Task: estimate the Tersoff (force field) result for diamond (C).
Answer: arithmetic mean of the Voigt and Reuss shear moduli 571.7 GPa, VRH-averaged elastic modulus E 1202 GPa, C11 1088 GPa, C12 125.2 GPa, C44 641.3 GPa and ν_VRH 0.051
When it is measured, the shear modulus is 540 GPa (diamond, 298 K, polycrystalline average), the Young's modulus is 1141 GPa (diamond, natural diamond), the C11 is 1070 GPa (diamond, single crystal), the C12 is 124 GPa (single crystal, 300 K), the C44 is 578.3 GPa (diamond, single crystal, isotopically pure 12C (13C fraction 0.0), Brillouin scattering) and the Poisson's ratio is 0.07 (diamond, 298 K).

Task: estimate the DFT-r2SCAN result for a (100) slab of CCrNb (space group P4/nmm, No. 129) (thickness t = 6.2 Å) (remark: doubtful).
Answer: N(E) within ~0.2 eV of EF 0.555 states/eV per atom, near-EF spin polarization 7.10 % and largest local magnetic moment (spin contribution) 2.308 μB

Q: What does DFT-PBE give for TiCo6Si6 (space group P6/mmm)?
A: The mean atomic volume is 12 Å³/atom.

Q: What does DFT-r2SCAN give for a neutral missing nitrogen atom (site 1 of 2) in phenacite-type Ge3N4 (supercell of 28 atoms)?
A: The total spin moment ms of the cell is 1 μB and the largest local magnetic moment (spin contribution) is 0.136 μB.

Q: What does DFT-r2SCAN give for Al2As5Ga4Sb (space group Cm, No. 8)?
A: The me* is 0.07 mₑ.

Task: estimate the DFT-r2SCAN result for the (110) surface of chalcopyrite MgSiAs2 (space group I-42d) (4.2 Å film).
Answer: surface energy 0.6 J/m²

Q: What does DFT-PBEsol give for a (10-10) slab of CoPd (space group P63/mmc, No. 194) (thickness t = 6.9 Å)?
A: The calculated bandgap energy is 0.0 eV.
In the lab, bulk Pd0.5Co0.5 (alloy) shows a band gap of 0 eV (metallic, no gap).

Task: estimate the DFT-PBE result for an antimony atom occupying a sulfur lattice site in rock-salt EuS (25% Sb substitution).
Answer: lattice parameter a 6.042 Å, average distance from the impurity site to the 6 nearest atoms 3.021 Å and atomic volume change ΔΩ/Ω0 10.99 %